Calculated properties

ZnGaAlO4 (Imma) by HSE06@PBE → calculated minimum direct band gap 5.070 eV
W3MoO12 (Pmm2), +0.8% biaxial strain in the (001) plane by r²SCAN → calculated minimum direct band gap 0.670 eV
LaLuAl2O6 (R32, #155), ε_biax = -1.2% in the (0001) plane by HSE06@PBE (remark: doubtful: the result may have an error that comes from the set-up or the analysis) → calculated minimum direct band gap 7.303 eV
GeSi7 (P-43m), +2% uniaxial strain along [111], other dimensions held by GFN1-xTB (tight binding) → calculated minimum direct band gap 0.226 eV
Ruddlesden-Popper Ba2SnO4 (I4/mmm), -3.6% biaxial strain in the (001) plane, other dimensions held by PBE0@PBE → calculated minimum direct band gap 5.672 eV
InGaY2N4 (I-4, #82), under an applied pressure of 10 GPa by GGA-PBE → calculated minimum direct band gap 2.084 eV
SnSi2 (P3m1) by r²SCAN → calculated minimum direct band gap 0.349 eV
Mg5ZnS6 (C2/m, #12), under uniaxial strain of +2% in the [100] direction by PBEsol+D3 → calculated minimum direct band gap 1.963 eV
GaAl3As4 (Cm, #8) by GLLB-SC → calculated minimum direct band gap 2.384 eV [experimental value: Ga0.25Al0.75As (alloy, F-43m): smallest direct gap = 2.42 eV (300 K, Schottky barrier photoresponse)]
Pb3Sn2S5 (C2/m, #12) by rSCAN (remark: doubtful: the gap is so narrow that the bands may be crossed or inverted) → calculated minimum direct band gap 0.091 eV
MgCdSn2O6 (R3), +2% biaxial strain in the (0001) plane by WC → calculated minimum direct band gap 1.613 eV
Li2BiPF12 (P-1, #2) by PW91 → calculated minimum direct band gap 2.539 eV
LiNa2SbI6 (P4/m) by GGA-PBE → calculated minimum direct band gap 0.230 eV
MgZn3S2Se2 (P3m1, #156) by GW (G0W0@PBE) → calculated minimum direct band gap 2.913 eV
tetragonal copper(I) sulfide, uniaxial ε_[110] = +1%, ε_⊥ = 0 by PBE0 → calculated minimum direct band gap 2.532 eV [experimental value: Cu2S (monoclinic low chalcocite, P21/c): smallest direct gap = 1.28 eV (nanostructure, film, UV-visible reflectance)]
Pb2TeS (R-3m, #166) by PBE0 → calculated minimum direct band gap 1.655 eV
ZnAl6SiN8 (Pm), +0.75% biaxial strain in the (010) plane by GGA-PBE → calculated minimum direct band gap 3.653 eV
monoclinic rubidium tantalate, under uniaxial strain of +1.2% in the [010] direction by HSE06@PBE → calculated minimum direct band gap 5.455 eV
Ge7Si3 (R3m, #160), ε_biax = +1.5% in the (0001) plane by HSE06 → calculated minimum direct band gap 0.761 eV
Ba2STe (R-3m, #166) by WC → calculated minimum direct band gap 1.754 eV
Sr2TiSnO6 (I4/m, #87) by PW91 → calculated minimum direct band gap 2.841 eV
Pb2SSe, two-dimensional (2D) nanosheet by GGA-PBEsol → calculated minimum direct band gap 1.292 eV
zinc sulphate (F-43m, #216), under an applied pressure of 1.5 GPa by PBEsol+D3 → calculated minimum direct band gap 4.664 eV
YAl2BN4 (Pm, #6) by HSE06 → calculated minimum direct band gap 3.264 eV